formula	space group	case	theory	remark	net magnetic moment μ [μ_B/atom]	measured
MoNiO₃	R-3	+2% biaxial strain in the (0001) plane	rVV10	-	0.2	-
Fe₂NbZr	P4/mmm	-	r2SCAN	doubtful	0.4	-
hexagonal close-packed nickel	-	+3% shear strain between [1-100] and [11-20]	r2SCAN+rVV10	-	0.7	unstrained Ni (Fm-3m): saturation moment per atom = 0.6 μB (bulk)
AlFe₂Mn	Fm-3m	on the lattice of MnFe2Ga	PBEsol	-	0.5	unstrained AlFe2Mn (Fm-3m): saturation moment per atom = 0.395 μB (magnetization)
AgAlGa₂Gd	I-4m2	-	PBEsol+U	-	1.4	-
Cr₂Pt₃	I4/mmm	-	r2SCAN	doubtful: it relaxed to a cell whose proportions differ from the given one's by over 8%	1.4	-
cupric selenite	P-1	on the lattice of AgSeO3	BEEF-vdW	doubtful: it relaxed to a cell whose proportions differ from the given one's by over 8%	0.2	unstrained CuSeO3 (Pnma): saturation moment per atom = 0.16 μB (powder, SQUID magnetometry in 1 T)
CuNbNi₂	P4/mmm	on the lattice of NbIr2Cu	WC	-	0.4	-
FeIr3	P4/mmm	+3.6% biaxial strain in the (110) plane	HSE06	-	0.0	-
Fe₂PdPt	Cmmm	-	PBEsol+SOC	-	1.6	-
CMgMoNi₂	P4/mmm	-	r2SCAN	-	0.3	-
CdMn₃N	Pm-3m	-	HSE06	not the ground state	2.4	-
YTiAg4	Cmmm	on the lattice of YScAg4	SCAN	-	0.2	-
Fe₃V	Pm-3m	+1% uniaxial strain along [111], other dimensions held	LDA	doubtful	1.0	-
BaO₆RhSi	P312	-	HSE12s	-	0.3	-
CoV	Pm-3m	on the lattice of VRu	LDA	-	0.9	-